With r2SCAN, we obtain for the (101) surface of Fe2Ir3Zn (P4/mmm) (10.4 Å film) (remark: doubtful: it includes the strain energy of another functional's geometry) a surface energy of 2.14 J/m².
Calculations on Cd substituting for Pb in Ba3ScPb2O9 (P-3m1) (1 in 4) with r2SCAN+rVV10 yield a substitution energy of 2.67 eV.
Calculations on a freestanding sheet of MgAl2Se4 (R-3m, #166) (1 layer) with HSE03+SOC yield an ionization energy of 5.21 eV.
With SOGGA11, we obtain for Zr on the Np site (Zr_Np) in NpIn3 (Pm-3m, #221) (1 in 8) (remark: doubtful: the moment doesn't fit the electron count, so bands are partly filled on this k-mesh) a net spin moment of the cell of 4.455 μB and a largest spin moment on one atom of 3.952 μB.
Calculations on PbSnSSe (P2/m, #10) with r2SCAN+rVV10 yield a calculated gap between filled and empty levels of 0.082 eV.
Calculations on the (001) facet of ZrNi4P2 (P42/mnm, #136) (5.3 Å film) with PBEsol+DMFT yield a calculated band gap of 0.00 eV.
With WC, we obtain for the (100) facet of Ag8Cu (C2/m, #12) (8.7 Å film) (remark: doubtful) a density of states within about 0.2 eV of the Fermi level of 0.301 states/eV per atom.
With HSE06, we obtain for a neutral In-site vacancy (V_In) in InGaTe3 (P1, #1) (30-atom cell, from the pure elements) (remark: doubtful: it includes the strain energy of another functional's geometry) a formation energy of 2.11 eV.
Calculations on Se on the Br site (Se_Br) in RbBrF2 (P63/mmc, #194) (1 in 8) with r2SCAN yield a lattice constant a of 4.581 Å, a lattice constant c of 11.84 Å, a mean distance from the doped site to its 2 nearest neighbours of 1.973 Å and a change in volume per atom of -0.162 %.
With PBEsol, we obtain for a neutral Co antisite on the P site (Co_P) (next to 9 Co) in Nb2Co12P7 (P-6, #174) (42-atom cell) a density of states within about 0.4 eV of the Fermi level of 0.859 states/eV per atom, a spin polarisation near the Fermi level of -19.05 %, a net spin moment of the cell of 13.86 μB and a largest spin moment on one atom of 1.891 μB.
Calculations on the (100) facet of LaYSbO2 (I4mm, #107) (5.9 Å film) with HSE12 (remark: doubtful: it includes the strain energy of another functional's geometry) yield a surface energy of 0.88 J/m².
Calculations on a neutral interstitial O atom (O_i) in Sr2PbGe2 (Cmmm, #65) (30-atom cell) with r2SCAN+rVV10 yield a density of states within about 0.4 eV of the Fermi level of 0.340 states/eV per atom.
With r2SCAN, we obtain for the (311) surface of CrIr3 (Pm-3m) (4.6 Å film) (remark: doubtful) a magnetic moment of 0.42 μB per atom.
Calculations on CaHfNi2 (P4/mmm, #123) with PET-OMat-S (machine-learned potential) yield a volume of 18.1 Å³ per atom.
Calculations on a neutral O-site vacancy (V_O) in Hg5O4Br2 (Ibam, #72) (44-atom cell, from the pure elements) with r2SCAN (remark: doubtful: it includes the strain energy of another functional's geometry) yield a formation energy of 1.01 eV.
With PET-OMat-S (machine-learned potential), we obtain for MgScHfFe (P4mm) a bulk modulus of 61 GPa.
Calculations on V3Mo3Sb2 (R32) with PBEsol yield a formation energy of -0.17 eV per atom.
Calculations on Sc on the Nb site (Sc_Nb) in eta-Nb3Cr3C (1 in 12) with HSE06 yield a substitution energy of 0.87 eV.
With PBEsol, we obtain for Ti on the Si site (Ti_Si) (site 1 of 2) in 4H-SiC (P63mc, #186) (6.25% Ti) a calculated widest gap near the Fermi level of 2.117 eV and a calculated gap between filled and empty levels of 2.117 eV. Measurements on undoped SiC (4H, P63mc) find a band gap of 3.2 eV (scanning tunnelling spectroscopy).
Calculations on Hg on the Na site (Hg_Na) in Na2ZnSn2S6 (Fdd2, #43) (1 in 8) with optPBE-vdW (remark: doubtful: the moment doesn't fit the electron count, so bands are partly filled on this k-mesh) yield a calculated widest gap near the Fermi level of 1.060 eV and a calculated gap between filled and empty levels of 0.000 eV. In the lab, undoped Na2ZnSn2S6 (orthorhombic, Fdd2) shows a band gap of 2.71 eV.
Calculations on Cu on the Si site (Cu_Si) in ilmenite-type ZnSiO3 (1 in 8) with PBEsol yield a net spin moment of the cell of 1 μB and a largest spin moment on one atom of 0.451 μB.
Calculations on MoVS3Se (P1, #1) with rVV10 yield a density of states within about 0.4 eV of the Fermi level of 0.586 states/eV per atom.
Calculations on RuFeP2 (Pmc21, #26) with PBEsol yield a density of states within about 0.4 eV of the Fermi level of 0.484 states/eV per atom, a spin polarisation near the Fermi level of -10.60 % and a largest spin moment on one atom of 0.165 μB.
Calculations on Pt10NiPd (Cm, #8) with PBEsol yield a mean distance from Ni to its 12 nearest neighbours of 2.732 Å and a mean distance from Pd to its 12 nearest neighbours of 2.747 Å.